We ran HSE06 on rhombohedral ZrW$_{2}$N$_{3}$ (space group R32, no. 155) and found that its calculated energy gap is 0.00 eV. We ran r2SCAN-L on trigonal Sn$_{3}$S$_{2}$Se$_{4}$ (space group P3m1, no. 156) (uniaxial [0001] strain of +1%) and found that its calculated energy gap is 0.88 eV. When CdHgSe2 (space group Cm) is calculated with HSEsol, the calculated energy gap is 0.50 eV. We ran HSE06 on trigonal BaSrAg$_{2}$P$_{2}$ (space group P$\bar{3}$m1, no. 164) and found that its calculated energy gap is 0.74 eV. When CdTe (at 1 GPa) is calculated with HSE06, the calculated energy gap is 1.61 eV. Measurements on CdTe (F-43m) at ambient pressure find a band gap of 1.45 eV (bulk). We ran GW (G0W0@HSE06) on NaGeP (space group P3m1) and found that its calculated energy gap is 1.57 eV. We ran r2SCAN-L on rhombohedral SnSiO$_{3}$ (space group R$\bar{3}$, no. 148) (in the ZnSiO$_{3}$ lattice) (remark: doubtful: a control may not isolate what it is meant to, or may not be quite as described) and found that its calculated energy gap is 0.97 eV. When orthorhombic In$_{3}$Al$_{2}$P$_{3}$Sb$_{2}$ (space group Imm2, no. 44) is calculated with HSE06, the calculated energy gap is 0.73 eV. We ran r2SCAN on monoclinic Na$_{3}$TaSe$_{3}$S (space group Cm, no. 8) and found that its calculated energy gap is 2.62 eV. When tetragonal Ba$_{2}$ZrSnO$_{6}$ (space group P4/mmm, no. 123) is calculated with GW (G0W0@PBEsol), the calculated energy gap is 3.94 eV. When BaZr0.5Sn0.5O3 (alloy, Pm-3m) is measured, the band gap is 4.2 eV (UV-vis diffuse reflectance at room temperature). We ran LDA on rhombohedral Hg$_{2}$Zn$_{3}$Se$_{4}$Te (space group R3m, no. 160) (ε$_{biax}$ = +1% in the (0001) plane) and found that its calculated energy gap is 0.00 eV. When SiC (space group P42/mnm) is calculated with evGW@r2SCAN, the calculated energy gap is 3.25 eV. In the lab, SiC (4H, P63mc) shows a band gap of 3.3 eV. We ran r2SCAN on Y2CuAu (space group Fm-3m) and found that its calculated energy gap is 0.00 eV. We ran GW (G0W0@HSE06) on orthorhombic ScInN$_{2}$ (space group Cmmm, no. 65) and found that its calculated energy gap is 2.29 eV. We ran PBEsol on tetragonal SrAg$_{3}$Ga (space group I4mm, no. 107) and found that its calculated energy gap is 0.00 eV. We ran r2SCAN on SrSn2Sb2 (space group R-3m) and found that its calculated energy gap is 0.00 eV.